{"compound": "rhombohedral GeHgO3", "space_group": "#167", "method": "MACE-MPA-0 (machine-learned potential)", "mean atomic volume [Å³/atom]": 11}
{"compound": "Pb4SnS3Se2", "space_group": "I4/mmm", "system": "at 2 GPa", "method": "PBEsol", "mean atomic volume [Å³/atom]": 25}
{"compound": "MoRuCo", "space_group": "P63/mmc", "system": "+2.25% uniaxial strain along [1-100]", "method": "MACE-MPA-0 (machine-learned potential)", "mean atomic volume [Å³/atom]": 13}
{"compound": "hexagonal BaO6Ru2Sr", "space_group": "#194", "method": "PBEsol", "mean atomic volume [Å³/atom]": 13}
{"compound": "Pd3Co2In2", "space_group": "C2/m", "system": "-3% biaxial strain in the (100) plane", "method": "PET-OMat-S (machine-learned potential)", "mean atomic volume [Å³/atom]": 15}
{"compound": "Cu3Sn", "space_group": "P63/mmc", "system": "+1.2% biaxial strain in the (11-20) plane", "experiment": "unstrained Cu3Sn (Cmcm): volume 14.29 Å³/atom (293 K, diffraction)", "method": "PET-MAD-S 1.6 (machine-learned potential)", "mean atomic volume [Å³/atom]": 14}
{"compound": "tetragonal HfNi2Si4Zr", "space_group": "#99", "system": "under 4 GPa", "method": "r²SCAN", "mean atomic volume [Å³/atom]": 15}
{"compound": "cubic RuTi3", "space_group": "#225", "system": "under 5 GPa", "method": "BEEF-vdW", "remark": "doubtful", "mean atomic volume [Å³/atom]": 15}